- Ba2ZnSeO6 (Fm-3m): AM05 volume 13 Å³ per atom
- ordered NbRhSb0.25As0.75 (P-43m): r2SCAN+rVV10 volume 18 Å³ per atom
- TlMgScCl6 (P312): DFT (LDA) volume 26 Å³ per atom
- GaAl2P3 (P3m1), -1.6% uniaxial strain along [0001]: PET-OMAD-S+D3(BJ) (machine-learned potential) volume 20 Å³ per atom
- rock-salt ScS (Fm-3m), -2.25% uniaxial strain along [001]: DFT-r2SCAN volume 17 Å³ per atom [experimental value: unstrained ScS (Fm-3m): volume = 17.23 Å³/atom (diffraction)]
- CsRbNa2S2 (P4mm): DFT-PBEsol volume 28 Å³ per atom
- tetragonal scheelite BiVO4 (I41/a): DFT-PBEsol volume 13 Å³ per atom [experimental value: BiVO4 (Pbcn): volume = 13.46 Å³/atom (diffraction)]
- TiAu2 (I4/mmm), (100) plane strained biaxially by +2.4%: DFT-HSE06 volume 17 Å³ per atom [experimental value: unstrained TiAu2 (I4/mmm): volume = 16.74 Å³/atom (diffraction)]
- Ga4GeAs2Se (I-42m): DFT-r2SCAN volume 23 Å³ per atom
- AgCu2PTe4 (I-42m): DFT-HSE06 volume 27 Å³ per atom
- LaAg2Al2 (I4/mmm), uniaxial strain ∥ [110]: +2%: DFT-PBEsol volume 21 Å³ per atom
- Ca2La2Ir (P4/mmm): DFT-r2SCAN volume 37 Å³ per atom